Calculated properties

## NaBaLuF6 (space group I-4)
DFT-r2SCAN results
E_form: -3.91 eV per atom

## monoclinic TlTaBr6 (space group #15)
r2SCAN+rVV10 results
min ω_opt(Γ): 10 cm^-1
highest optical phonon frequency for q → 0 including the nonanalytic term: 242 cm^-1

## antifluorite dilithium telluride
r2SCAN, harmonic results
lowest zone-center optical phonon frequency from r2SCAN (imaginary modes shown as negative): 251 cm^-1
ω_max(Γ) (r2SCAN, no LO-TO splitting): 301 cm^-1
r2SCAN frequency of the softest cell-doubling mode (imaginary shown as negative): 57 cm^-1
softest unstable phonon frequency calculated with the r2SCAN functional (negative, or 0 if there is none): 0 cm^-1
maximum phonon frequency (r2SCAN): 400 cm^-1
average phonon frequency ⟨ω⟩ calculated with r2SCAN: 214 cm^-1

## monoclinic InSnF3 (space group #8)
the Bethe-Salpeter equation (on r2SCAN's bands) results
ΔE_ST: 966.6 meV
Bethe-Salpeter binding energy E_b of the first singlet exciton: 0.570 eV
energy offset ΔE of the lowest optically bright exciton from the lowest singlet state: 0.000 meV

## trigonal strontium zinc tantalate (Sr3ZnTa2O9) (space group #164)
DFT-r2SCAN results
total magnetic moment per atom: 0.00 Bohr magnetons per atom

## monoclinic ZnBe2S3 (space group #9)
DFT-HSE06 results
calculated electronic band gap: 4.10 eV

## orthorhombic ordered K0.5Na0.5MgF3 (space group #38)
DFT-r2SCAN results
total magnetic moment per atom: 0.00 Bohr magnetons per atom

## monoclinic NaGeSbO5 (space group #15)
DFT-HSE06 results
calculated minimum direct band gap: 4.16 eV
mass density: 4.97 g/cm3
energy relative to competing phases: -23 meV per atom

## rhombohedral MgSn2WO6 (space group #160)
a calculation of effective masses (r2SCAN on HSE06's structure, without spin-orbit coupling) results
effective hole mass m_h* along the direction of smallest mass: 0.84 m_e
effective hole mass m_h* along the direction of largest mass: 1.16 m_e
splitting between the top two valence bands at the VBM: 0.78 eV
minimum CB to CB+1 separation ΔE_min around the CBM: 0.00 eV
minimum splitting between the top two valence bands near the VBM: 0.46 eV

## tetragonal BaIn4Pb4 (space group #139)
DFT-r2SCAN results
total magnetic moment per atom: 0.00 Bohr magnetons per atom

## hexagonal Ti2Pd3Pt3 (space group #194)
DFT-r2SCAN results
spin polarization of the current (negative for minority spin): 0.0 %
minimum plasma frequency over all directions: 1.35 eV
max. eigenvalue of the ω_p tensor: 1.64 eV
electron mean free path–resistivity product λρ_0: 71.6 10⁻¹⁶ Ω m²
(ρλ)_min (best transport axis): 59.5 10⁻¹⁶ Ω m²
resistivity–mean free path product along the least favorable axis: 120.8 10⁻¹⁶ Ω m²

## tetragonal Sc2RuBe (space group #123)
DFT-PBEsol results
calculated electronic band gap: 0.00 eV

## hexagonal YAgCd (space group #189), (30-32) facet
DFT-PBEsol results
surface energy: 1.16 J m⁻²

## Ga2ICl7 (space group C2)
rev-vdW-DF2 results
E_form: -1.00 eV per atom

## orthorhombic cadmium zirconate (CdZrO3) (space group #62)
r2SCAN+rVV10 results
total magnetic moment per atom: 0.00 Bohr magnetons per atom

## rhombohedral gallium monosulfide (GaS) (space group #166)
DFT-HSE06 results
calculated electronic band gap: 2.41 eV
experiment: GaS (3-layer polytype, R-3m): band gap = 2.55 eV (film, room-temperature photoluminescence)

## Li6HgBi (space group P4/mmm)
r2SCAN+rVV10 results
mass density: 5.28 g/cm3
energy relative to competing phases: 29 meV per atom
cohesive energy: 2.04 eV per atom
electronic DOS g(E_F): 0.29 per eV per atom

## tetragonal ScRhH (space group #123)
PBEsol with the coupling to phonons results
Sommerfeld constant γ: 2.69 mJ/(mol K²)

## tetragonal MgB2S4 (space group #82)
DFT-r2SCAN results
atomic volume: 16.5 Å^3/atom

## tetragonal neodymium oxide bromide (NdOBr) (space group #129)
r2SCAN+D4 results
remark: 4f levels left out
calculated electronic band gap: 4.97 eV

## LiGaSe2 (space group I-42d)
r2SCAN+rVV10 results
calculated electronic band gap: 2.72 eV
experiment: band gap = 3.3 eV (powder, diffuse reflectance)

## tetragonal ordered Ga2Ge0.5Si0.5Te (space group #82), start: r²SCAN
GW (G0W0@r2SCAN) results
calculated electronic band gap: 1.41 eV

## cubic Li3MgPb4 (space group #229)
DFT-r2SCAN results
atomic volume: 23.2 Å^3/atom

## hexagonal yttrium selenide fluoride (YSeF) (space group #194)
r2SCAN with independent particles and HSE06's gap, where absorption reaches 1 per μm results
remark: by direct transitions alone, 0.88 eV above the indirect gap
threshold energy hν for an absorption coefficient of 1 per micron: 3.59 eV

## rhombohedral Y2Zn17 (space group #166)
PBEsol, quasi-harmonic to first order results
α_L (directional mean, 300 K, PBEsol): 18.7 10⁻⁶/K
average Grüneisen parameter at 300 K (PBEsol): 2.01
PBEsol thermal pressure coefficient at 300 K: 5.27 MPa/K

## tetragonal SrPd2P2 (space group #139)
phonons alone in r2SCAN, at 300 K results
mean free path of conduction electrons at 300 K with the r2SCAN meta-GGA: 6.5 nm

## TlGaCl4 (space group I41/a)
DFT-r2SCAN results
ω_max(Γ) without LO-TO splitting: 356 cm^-1
Raman shift of the strongest line from 120 to 400 cm⁻¹: 335 cm^-1
dS/dΩ of the strongest Raman line within 120–400 cm⁻¹: 214.8 10⁻⁹ per cm and steradian
total Raman efficiency S_tot in the 120–400 cm⁻¹ window without LO lines: 607.0 10⁻⁹ per cm and steradian
fraction of the full spectrum's integrated Raman intensity due to the strongest line from 120 to 400 cm⁻¹: 26 %

## CaNH (space group R3m)
DFT-HSE06 results
calculated minimum direct band gap: 3.99 eV

## cubic Sc2OsPt (space group #225)
DFT-r2SCAN results
total magnetic moment per atom: 0.00 Bohr magnetons per atom

## monoclinic CaSn3GeTe5 (space group #8)
r2SCAN+rVV10 results
total magnetic moment per atom: 0.00 Bohr magnetons per atom

## tetragonal sulfur diiodide (SI2) (space group #102)
DFT-r2SCAN results
calculated electronic band gap: 0.32 eV

## tetragonal potassium dichloroargentate(I) (KAgCl2) (space group #123), temperature: 300, carriers: holes, doping: 19
phonons at Γ and the response to a field (r2SCAN+rVV10) results
ε_s (AMSET input): 6.4
effective polar optical phonon energy: 20 meV